{"compound": "C₃MoN₃Nb₅", "space_group": "P3m1", "system": "+1.5% biaxial strain in the (0001) plane, other dimensions held", "method": "DFT-r2SCAN", "density of states within about 0.4 eV of the Fermi level [states/eV per atom]": 0.441, "energy relative to the unstrained cell [meV/atom]": 11.00, "mean in-plane stress, positive in tension [GPa]": 10.73}
{"compound": "hcp copper", "method": "DFT-PBE", "volume [Å³/atom]": 12.0, "experiment": "Cu (Fm-3m): volume = 11.81 Å³/atom (diffraction)"}
{"compound": "Al₃BN₆Y₂", "space_group": "P3m1", "system": "on the lattice of Sc2Al3BN6", "method": "DFT-HSE06", "calculated smallest direct gap [eV]": 2.797}
{"compound": "Ge₂Pt₆Si", "space_group": "P6̄", "system": "-2.4% biaxial strain in the (11-20) plane", "method": "MACE-MPA-0 (machine-learned potential)", "volume [Å³/atom]": 15.4}